At the r2SCAN meta-GGA level, Ru6CoAg [P4/mmm] shows a lattice parameter along the a axis of 3.774 Å and a c of 7.580 Å.

According to HISS, a (110) slab of Fr2NaInF6 [#225] (slab thickness = 6.4 Å) has a calculated minimum direct band gap of 7.757 eV.

According to r2SCAN+SOC, Pt8Sb [I4/mmm] has a calculated band gap of 0.00 eV.

At the r2SCAN meta-GGA level, MgCu2SiS4 [Pmn21] shows a lattice parameter along the a axis of 7.527 Å, a cell length b of 6.402 Å and a c of 6.164 Å. In experiments on it, a = 7.563, b = 6.448, c = 6.179 Å (single crystal, single-crystal X-ray diffraction, on the paper's own axes).